Simulation summary

| compound | symmetry | case | method | result | experiment |
|---|---|---|---|---|---|
| hcp Y | No. 194 | - | PBE | density of states within about 0.2 eV of the Fermi level 1.989 states/eV per atom | - |
| B2 CoAl | - | at 12 GPa | PBEsol | bulk modulus 245 GPa | CoAl (Pm-3m) at ambient pressure: bulk modulus = 162 GPa |
| NbTaVC2 | No. 160 | - | PET-OMAD-S (machine-learned potential) | formation energy -0.57 eV/atom | - |
| Li4SeS | R-3m | 1 + 1 superlattice | r2SCAN | volume 16.6 Å³/atom | - |